DFT results

According to r2SCAN, AlInSe₂ in I4̄2d, No. 122 (external pressure of 0.5 GPa) has a computed smallest direct gap of 1.973 eV.
According to r2SCAN, ZnSb₂O₆ in C2, No. 5 (keeping the ZnV₂O₆ lattice) (remark: doubtful: the cells may differ in a second way, such as a distortion that only some of them made, so their differences needn't come from the stated change) has a computed smallest direct gap of 1.570 eV. In experiments on unstrained ZnSb2O6 (P42/mnm), the band gap is 3.35 eV (powder, UV-vis diffuse reflectance).
According to HSE06, Zn2Pb5S5Se2 in Cm has a computed smallest direct gap of 1.750 eV.
At the HSE06 level, CdSnMg₂Se₄ in C2/m, No. 12 shows a computed smallest direct gap of 2.192 eV.